| crystal | symmetry | system | measured | method | remark | result |
|---|---|---|---|---|---|---|
| ordered MnSe0.5Te0.5 | P-6m2 | biaxially strained by +0.8% in the (0001) plane | - | GGA-PBE | - | largest spin moment on one atom 3.902 μB; energy relative to the unstrained cell 0.430 meV/atom; mean in-plane stress, positive in tension 0.683 GPa |
| Al18Y3GdEr2 | R3m | - | - | PBE+U | - | lattice constant a 6.186 Å; lattice constant c 42.30 Å |
| Pd2Fe3 | I4/mmm | - | - | PET-OMat-S (machine-learned potential) | - | lowest optical phonon at the zone centre (negative if imaginary) 63.66 cm⁻¹ |
| anatase TiO2 | I41/amd | +1% biaxial strain in the (001) plane | unstrained TiO2 (anatase, I41/amd): highest zone-centre phonon 639 cm⁻¹ (powder, Raman) | Buckingham (force field) | without LO-TO splitting | top optical phonon 785 cm-1 |
| ScZnAlO4 | R3m | - | - | MACE-MPA-0 (machine-learned potential) | - | lowest optical phonon at the zone centre (negative if imaginary) 104.4 cm⁻¹ |
| B2NP | Cm | - | - | MACE-MPA-0 (machine-learned potential) | - | bulk modulus 192 GPa |
| SnCuAg2 | Pmm2 | - | - | PW91+SOC | - | density of states within about 0.2 eV of the Fermi level 0.269 states/eV per atom |
| Hf2SrCaO6 | Amm2 | - | - | DFT-LDA | - | lowest optical phonon at the zone centre (negative if imaginary) -97.76 cm⁻¹ |
| tungsten telluride | R3m | - | - | optB88-vdW | - | elastic constant C33 36.80 GPa; elastic constant C44 11.60 GPa |
| WC-type MoN | P-6m2 | +1.5% biaxial strain in the (0001) plane | unstrained MoN (Bh, P-6m2): a = 2.87, c = 2.81 Å; unstrained MoN (hexagonal): density 9.2 g/cm³ (298 K) | GGA-PBEsol | - | lattice constant a 2.889 Å; lattice constant c 2.800 Å; density 9.023 g/cm³; mean distance to the nearest neighbour 2.178 Å; shortest distance from N to its first shell of neighbours 2.178 Å; longest distance from N to its first shell of neighbours 2.178 Å |
| CrZnSSe | Cm | - | - | MACE-MPA-0 (machine-learned potential) | not the ground state; doubtful | elastic Debye temperature 250.2 K |
| cinnabar-type mercuric selenide | - | biaxially strained by +1.5% in the (0001) plane | unstrained HgSe (F-43m): volume 28.07 Å³/atom (diffraction) | PBE+D3(BJ) | - | volume 26.3 Å³/atom |
| NbZr2HfO8 | P-4m2 | - | - | GGA-PBEsol | - | volume 10.8 Å³/atom |
| nickel dioxide | - | two-dimensional crystal, strained +1.5% along both in-plane axes | - | PW91 | - | electron affinity 6.93 eV |
| AlGaNAs | P3m1 | biaxially strained by -1.6% in the (0001) plane | - | GGA-PBEsol | - | strain normal to the (0001) plane 0.931 % |
| MgZnO2 | I-42d | -0.5% biaxial strain in the (100) plane | - | GGA-PBEsol | - | static permittivity 7.3 |
| ordered InP0.5Sb0.5 | R3m | same cell size and shape as In2AsSb | - | GGA-PBEsol | - | mean distance to the nearest neighbour 2.676 Å; mean distance from the P site to its 4 nearest neighbours 2.657 Å |
| Ti2PbGeO6 | P4mm | - | - | DFT-LDA | - | theoretical smallest direct gap 2.327 eV |
| orthorhombic cesium lead tribromide | - | biaxially strained by +1.2% in the (001) plane | - | GGA-PBE | - | energy relative to the unstrained cell 0.763 meV/atom; mean in-plane stress, positive in tension 0.247 GPa |
| AlCuAg | I4mm | - | - | GGA-PBEsol | - | density 7.798 g/cm³; mean distance to the nearest neighbour 2.585 Å; lattice constant a 3.120 Å; lattice constant c 8.683 Å; mean distance from the Al site to its 14 nearest neighbours 2.806 Å |
| WNbS2Se2 | P-6m2 | biaxially strained by +1% in the (0001) plane | - | optB88-vdW | - | volume 20.8 Å³/atom |
| rock-salt scandium arsenide | Fm-3m | - | volume 20.39 Å³/atom (diffraction) | GGA-PBE | - | volume 20.7 Å³/atom |
| barium zirconium selenide | P63/mmc | - | - | GGA-PBEsol | - | density 5.695 g/cm³; mean distance to the nearest neighbour 2.841 Å; lattice constant a 7.062 Å; lattice constant c 6.285 Å; mean distance from the Se site to its 2 nearest neighbours 2.668 Å |
| rock-salt indium(III) nitride | - | - | InN (P63mc): volume 15.39 Å³/atom (diffraction) | GGA-PBE | - | volume 13.0 Å³/atom |
| rock-salt VN | Fm-3m | - | VN (Fm-3m): bulk modulus 268 GPa (single crystal, film, Voigt-Reuss-Hill average of measured single-crystal elastic constants) | DFT-LDA | - | bulk modulus 354 GPa |
| ilmenite-type manganese metagermanate | - | - | - | HSE03 | - | net moment 0.00 μB/atom |
| orthorhombic germanium monosulfide | Pnma | - | smallest direct gap 1.6 eV (single crystal, room-temperature absorption) | HSE06@PBE | - | theoretical smallest direct gap 1.770 eV |
| VTi3O8 | Cmmm | biaxially strained by -1.2% in the (001) plane | - | GGA-PBEsol | doubtful | density of states within about 0.4 eV of the Fermi level 0.288 states/eV per atom; spin polarisation near the Fermi level 84.84 % |
| TlInN2 | Cm | - | - | PET-OMAD-S (machine-learned potential) | - | volume 16.4 Å³/atom |
| Mo2SeS3 | - | sheet | - | DFT-LDA | - | lattice constant a 3.149 Å; lattice constant b 5.449 Å; mean distance to the nearest neighbour 2.396 Å; height between the outermost atoms 3.258 Å |
| MoReS4 | P-6m2 | - | - | PBE+D3(BJ) | - | lattice constant a 3.142 Å; lattice constant c 11.94 Å; density 6.676 g/cm³; mean distance to the nearest neighbour 2.398 Å; shortest distance from Re to its first shell of neighbours 2.397 Å; longest distance from Re to its first shell of neighbours 2.397 Å |
| LiBGeO4 | I-4 | biaxially strained by +2.4% in the (001) plane | - | HSE06@PBE | - | theoretical band gap 6.57 eV |